Calculated properties

Compound  Space group  System  Method  Remark  Result  measured
magnetoplumbite-type BaFe12O19  -  -  PBEsol  -  atomic volume 9 Å³/atom  volume = 10.55 Å³/atom (diffraction)
Ba2B10O17  P-1  -  HSEsol  it relaxed far from the starting structure  theoretical E_gap 7.5 eV  -
high-temperature Ru2Ge3  -  -  PBE  -  a-axis length 5.781 Å; cell length c 9.362 Å  a = 5.709 Å (tetragonal Ru2Si3 type, x-ray diffraction)
hexagonal close-packed Y  -  -  BEEF-vdW  -  net magnetic moment μ 0.0 μ_B/atom  -
SbSeI  Pnma  -  HSE06, corrected for spin-orbit coupling  -  ΔE_f -0.3 eV per atom  formation enthalpy = -22.3 kcal/mol, or -0.322 eV/atom (vapour pressure measurement)
Cs3Bi2Br9  P-3m1  -  HSEsol  -  a-axis length 7.938 Å; cell length c 9.809 Å  a = 7.967, c = 9.842 Å (layered vacancy-ordered perovskite, 300 K, powder XRD)
haydeeite (Cu3Mg(OH)6Cl2)  -  -  PBE0  -  net magnetic moment μ 0.2 μ_B/atom  -
L12 FeNi3  Pm-3m  -  revPBE  -  a-axis length 3.569 Å  a = 3.555 Å (L1_2)
Cs2PdSe8  I4_1/acd  -  vdW-DF-cx  -  theoretical smallest direct gap 1.09 eV  -
ScSI  Pmmn  -  r2SCAN+D4  -  ΔE_f -1.9 eV per atom  -
Rb2In2(Te4O10)(TeO3)2  P-1  -  HSE06  -  a-axis length 5.814 Å; unit cell dimension b 7.733 Å; cell length c 11.220 Å; α 79.09 degrees; β 89.59 degrees; interaxial angle gamma 72.35 degrees  -
pseudo-hollandite TlCr5Se8  -  on the r2SCAN structure  LC-ωPBE  -  theoretical E_gap 4.9 eV  -
antifluorite Na2S  Fm-3m  -  LDA  -  modulus of elasticity in shear (isotropic) 20.1 GPa; polycrystalline Young's modulus E 50.4 GPa; aggregate Poisson's ratio 0.250; elastic constant C11 61.0 GPa; elastic constant C12 19.8 GPa; elastic constant C13 19.8 GPa  C11 = 81.4 GPa (antifluorite), C12 = 33.4 GPa (antifluorite)
BaTm2ZnO5  Pnma  -  r2SCAN+D3  -  atomic volume 13 Å³/atom  volume = 13.57 Å³/atom (diffraction)
ZrTe3O8  Ia-3  -  revPBE+D3  -  a-axis length 11.216 Å  a = 11.308 Å (293 K, diffraction)
TeI4  I4_1/amd  -  r2SCAN  -  a-axis length 17.383 Å; cell length c 12.085 Å  a = 16.12, c = 11.2 Å (tetragonal, X-ray diffraction)